DFT results

## MgH2O2, sheet
PBEsol+U results
computed energy band gap: 3.3 eV

## Na2AlInSi4O12 (C2)
DFT-PBE results
distance from silicon to the closest atom in its first coordination shell: 1.600 Å
longest center-to-vertex distance in the Si coordination polyhedron: 1.673 Å

## In3Sc2BN6 (Cm, no. 8)
DFT-PBE results
average nearest-neighbor distance at the 6-coordinate B site: 2.157 Å

## W2VTa3N6 (Pmm2, no. 25), -1.5% biaxial strain in the (001) plane
DFT-r2SCAN results
electronic DOS in a window of about ±0.4 eV centered on the Fermi energy: 0.329 states/eV per atom
average of the two in-plane principal stresses (tension taken as positive): -13.04 GPa

## MnNaF3 (Pm-3m, no. 221)
MACE-MPA-0 (machine-learned potential) results
remark: not the ground state
polycrystalline longitudinal sound velocity: 5.684 km/s
transverse sound velocity v_t of the polycrystalline aggregate: 2.936 km/s
Θ_D (elastic): 397.4 K

## Ta2LuYO8 (P2, no. 3), +2.4% biaxial strain in the (010) plane
DFT-r2SCAN results
longest center-to-vertex distance in the Ta coordination polyhedron: 2.240 Å
strain perpendicular to the (010) plane: -2.466 %

## InAlAsSb (Pmm2, no. 25)
MACE-MPA-0 (machine-learned potential) results
min. optical phonon freq. at Γ (imag. as negative): 58.63 cm⁻¹

## SnTe (Cmcm, no. 63)
rev-vdW-DF2 results
longest center-to-vertex distance in the Te coordination polyhedron: 3.209 Å

## LiC (Immm, no. 71), +4.5% biaxial strain in the (001) plane
DFT-PBEsol results
computed energy band gap: 3.5 eV

## GeSi5 (Imm2, no. 44), at 8 GPa
GFN1-xTB (tight binding) results
min. optical phonon freq. at Γ (imag. as negative): 83.60 cm⁻¹

## ordered Mg0.5Zn0.5O (R3m, no. 160)
PET-OMat-S (machine-learned potential) results
cell volume per atom: 12 Å3/atom

## Hf2SrBaO6 (Pmm2, no. 25), +1.2% uniaxial strain along [001]
DFT-PBE results
cell volume per atom: 15 Å3/atom

## Ru2PtNi (P3m1)
DFT-PBE results
electronic DOS in a window of about ±0.2 eV centered on the Fermi energy: 1.356 states/eV per atom
Fermi velocity averaged over the Fermi surface: 3.037 10⁵ m/s
ħω_p (directional average): 6.082 eV
Drude ħω_p (ab-plane component): 6.406 eV
ρ_0λ averaged over transport directions: 6.037 10⁻¹⁶ Ω m²
ρλ perpendicular to the c-axis: 5.598 10⁻¹⁶ Ω m²

## Cd3SSe2 (I-4m2)
DFT-r2SCAN results
compression modulus: 55 GPa

## AlIn5P6 (Immm, no. 71)
DFT-PBE results
electronic DOS in a window of about ±0.4 eV centered on the Fermi energy: 0.417 states/eV per atom

## NbTaK2Se6 (Fm-3m, no. 225), at 4 GPa
DFT-PBEsol results
cell volume per atom: 25 Å3/atom

## B20 CoSi (P213)
DFT-PBEsol results
remark: without LO-TO splitting
highest Γ-point phonon frequency: 441 cm⁻¹
experiment: highest zone-centre phonon = 420 cm⁻¹ (single crystal, infrared reflectivity)

## Na3SeS2 (P4/mmm)
MACE-MPA-0 (machine-learned potential) results
cell volume per atom: 20 Å3/atom

## NbZnLi2O4 (P-6m2, no. 187), on the lattice of Li2ZnVO4
DFT-r2SCAN results
remark: doubtful
electronic DOS in a window of about ±0.2 eV centered on the Fermi energy: 0.046 states/eV per atom

## Sn2CuAu (Pnnm, no. 58), +2% uniaxial strain along [010]
DFT-PBEsol results
electronic DOS in a window of about ±0.2 eV centered on the Fermi energy: 0.330 states/eV per atom

## Pb4CGe3 (Amm2, no. 38)
DFT (LDA) results
computed energy band gap: 0.0 eV

## Zr4GeSb7 (Pm, no. 6), +1.6% biaxial strain in the (001) plane, other dimensions held
DFT-PBEsol results
remark: doubtful: two programs disagree under PBEsol
energy relative to the unstrained structure: 8.081 meV per atom

## beta-Ni2As2O7 (C2/m)
PBE+U results
largest local spin magnetic moment μ_spin: 1.810 Bohr magnetons

## AgBr (F-43m, no. 216), +0.5% biaxial strain in the (001) plane
PBEsol+D3(BJ) results
m_e*: 0.16 m_0
experiment: unstrained AgBr (Fm-3m): electron mass = 0.29 m_e

## TiZr2HfO8 (C222, no. 21), -0.8% uniaxial strain along [001]
PBEsol0 results
computed minimum direct band gap: 5.340 eV

## FeB-type TiSi (Pnma), at 6 GPa
DFT-PBE results
electronic DOS in a window of about ±0.2 eV centered on the Fermi energy: 0.296 states/eV per atom

## TiO2 (P3121), -1% uniaxial strain along [0001]
DFT-PBE results
cell volume per atom: 20 Å3/atom
experiment: unstrained TiO2 (P42/mnm): volume = 10.39 Å³/atom (diffraction)

## TmNaO2 (I41/amd, no. 141), -1.5% biaxial strain in the (001) plane
DFT-PBE results
largest local spin magnetic moment μ_spin: 1.824 Bohr magnetons
energy relative to the unstrained structure: 4.737 meV per atom
average of the two in-plane principal stresses (tension taken as positive): -3.679 GPa

## Co8Au2Zn3 (I-43m)
DFT-PBE results
enthalpy of formation: 0.1 eV per atom

## half-Heusler ScPdSb (F-43m), +2.25% biaxial strain in the (110) plane, other dimensions held
GW (G0W0@PBE) results
computed energy band gap: 0.3 eV
experiment: unstrained ScPdSb (F-43m): band gap = 0.23 eV

## Mg3HgS2Se2 (P3m1, no. 156), -3% biaxial strain in the (11-20) plane
MACE-MPA-0 (machine-learned potential) results
cell volume per atom: 25 Å3/atom

## cubic ZnSe, +2% uniaxial strain along [111], other dimensions held
DFT-PBEsol results
remark: doubtful
⟨ε_∞⟩: 7.517
polarization-averaged long-wavelength refractive index: 2.742
experiment: unstrained ZnSe (F-43m): electronic permittivity = 6, refractive index = 2.43 (below the gap)